Computed values

| compound | symmetry | experiment | theory | remark | top zone-centre optical mode [cm^-1] |
|---|---|---|---|---|---|
| Ba3Se2S | P-3m1, trigonal | - | r2SCAN+rVV10 | without LO-TO splitting | 211 |
| RhF3 (rhodium trifluoride) | R-3c, rhombohedral | - | r2SCAN meta-GGA | without LO-TO splitting | 566 |
| strontium calcium aluminum oxide (SrCaAl4O8) | Imm2, orthorhombic | - | r2SCAN meta-GGA | without LO-TO splitting | 916 |
| CaP4O11 | P21/c, monoclinic | - | r2SCAN meta-GGA | without LO-TO splitting | 1399 |
| AgSbSeS | R3m, rhombohedral | - | r2SCAN+rVV10 | without LO-TO splitting | 237 |
| silver lead bromide (AgPb2Br5) | C2/c, monoclinic | - | r2SCAN+rVV10 | without LO-TO splitting | 139 |
| Cu2Mn(AsO4)2 | P-1, triclinic | - | r2SCAN+U | without LO-TO splitting | 858 |
| Sr3ZnTa2O9 (strontium zinc tantalate) | P-3m1, trigonal | - | r2SCAN meta-GGA | has imaginary modes; without LO-TO splitting | 875 |
| MgB2O4 (magnesium metaborate) | Pbcn, orthorhombic | - | r2SCAN meta-GGA | without LO-TO splitting | 1595 |
| RbB5O6(OH)4·2H2O | Aea2, orthorhombic | - | r2SCAN+rVV10 | without LO-TO splitting | 3517 |
| WMo2Te2Se4 | P3m1, trigonal | - | r2SCAN+rVV10 | without LO-TO splitting | 347 |
| CrV2MoO6 | R3 | - | r2SCAN+U | without LO-TO splitting | 656 |
| platinum zirconium oxide (Pt2ZrO6) | P-31m, trigonal | - | r2SCAN meta-GGA | without LO-TO splitting | 744 |
| AgInSe2 (silver indium selenide) | R3m, rhombohedral | AgInSe2 (I-42d): highest zone-centre phonon 219 cm⁻¹ (single crystal, polarised far-infrared reflectivity at room temperature) | r2SCAN+rVV10 | has imaginary modes; without LO-TO splitting | 228 |
| yttrium palladium oxide (Y2Pd2O7) | Fd-3m, cubic | - | r2SCAN meta-GGA | without LO-TO splitting | 660 |
| CrSn(PO4)2 | P21/m, monoclinic | - | r2SCAN+U | without LO-TO splitting | 1243 |
| KSr(CO3)F (potassium strontium carbonate fluoride) | P-6m2, hexagonal | - | r2SCAN meta-GGA | has imaginary modes; without LO-TO splitting | 1442 |
| NiMn2O4 (nickel manganite) | Imma, orthorhombic | - | r2SCAN+U | without LO-TO splitting | 610 |
| silver zinc indium selenide (AgZnInSe3) | Cm, monoclinic | - | r2SCAN+rVV10 | without LO-TO splitting | 234 |
| antifluorite magnesium plumbide | - | - | r2SCAN meta-GGA | without LO-TO splitting | 216 |
| CdI2-type cobalt(II) bromide | - | - | r2SCAN+U+rVV10 | without LO-TO splitting | 203 |
| tilasite (CaMg(AsO4)F) | - | - | r2SCAN meta-GGA | without LO-TO splitting | 864 |
| palladium platinum sulfide (PdPtS2) | Pmmm, orthorhombic | - | r2SCAN meta-GGA | without LO-TO splitting | 445 |
| barium gallium hydride (BaGaH5) | P21, monoclinic | - | r2SCAN meta-GGA | without LO-TO splitting | 1978 |
| Ba3SrBi2S | Immm | - | r2SCAN+rVV10 | has imaginary modes; without LO-TO splitting | 305 |
| titanium molybdenum fluoride (TiMoF6) | C2/m, monoclinic | - | r2SCAN+U | has imaginary modes; without LO-TO splitting | 652 |
| AgGa2AsSe2 | I-4m2, tetragonal | - | r2SCAN+rVV10 | without LO-TO splitting | 275 |
| La2GeI2 | R-3m, rhombohedral | - | r2SCAN+rVV10 | without LO-TO splitting | 181 |
| SnSO4 (stannous sulfate) | P-1, triclinic | - | r2SCAN+rVV10 | without LO-TO splitting | 1143 |
| RhAsO4 | I41md | - | r2SCAN meta-GGA | without LO-TO splitting | 852 |
| Na2ZnSiO4 | Pna21 | - | r2SCAN meta-GGA | without LO-TO splitting | 994 |
| AgC2N2H4S | P-1, triclinic | - | r2SCAN+rVV10 | without LO-TO splitting | 3476 |